Simulation summary

PBE predicts that tin at the indium position (Sn_In) in zinc-blende indium nitride (1 in 16) has an a-axis length of 5.039 Å, an average bond length at the dopant site (4 nearest neighbors) of 2.115 Å and a change in cell volume per atom of 0.321 %.
HSE06@PBE predicts that a sheet of In3Se2S (remark: doubtful) has an E_vac − E_VBM of 6.4 eV.
PET-OMat-S (machine-learned potential) gives the (11-20) surface of CoRhAl4 (space group R-3m) (4.1 Å film) an E_surf of 1.4 J/m^2.
PW91 predicts that a (001) film of AuSn4 (about 10 Å thick, with Bi for the outermost Sn) has a near-Fermi-level density of states (DOS, window half-width ≈ 0.2 eV) of 0.381 states/eV per atom.
r2SCAN predicts that a neutral germanium monovacancy (V_Ge) in GeSi11 (space group P-4m2, No. 115) (48-atom cell) (remark: doubtful) has a total spin magnetic moment of the cell of 0.497 μB and a highest spin moment of any atom of 0.034 μB.
LAK predicts that neutral nitrogen at an interstitial site (N_i) in HgIn (space group R-3m, No. 166) (32-atom cell) (remark: doubtful) has a near-Fermi-level density of states (DOS, window half-width ≈ 0.4 eV) of 0.374 states/eV per atom.
PBE predicts that beta-nickel monoaluminide has a V/N of 12 A^3/atom. Measurements on it find a volume of 11.96 Å³/atom (diffraction).
r2SCAN predicts that NbVO5 (space group Pnma, No. 62) has a calculated largest energy gap near the Fermi level of 2.264 eV and a calculated energy separation between the highest filled and lowest empty states of 2.264 eV.